Compound	Space group	Functional	Result	experimental value
Cs$_2$CoH$_7$	Imm2, no. 44	DFT-r2SCAN	q$_{Bader}$(H) -0.30 e	-
alpha-CrF$_4$	-	r2SCAN+U	average volume per atom 12.8 Å3/atom	CrF4 (C2/c): volume 12.42 Å³/atom (diffraction)
Sr$_5$Zn$_4$Ga$_6$	P$\bar{3}$m1, no. 164	DFT-r2SCAN	volumetric mass density 4.96 g cm⁻³; formation energy with respect to competing phases 16 meV per atom; E$_{coh}$ 2.57 eV per atom; density of states at the Fermi level 0.47 per eV per atom	-
ScNiAs	F$\bar{4}$3m, no. 216	DFT-r2SCAN	average volume per atom 16.2 Å3/atom	-
NaCo3O6	Cm	r2SCAN+rVV10	bulk modulus K 83 GPa	-
orthorhombic ZnSnN$_2$	Pna2$_1$, no. 33	DFT-HSE06	net spin moment 0.00 Bohr magnetons per atom	-
Be6AsP3	C2	DFT-r2SCAN	calculated bandgap energy 1.07 eV	-
LiCoFeF$_6$	P321, no. 150	r2SCAN+U	volumetric mass density 4.08 g cm⁻³; formation energy with respect to competing phases -8 meV per atom	-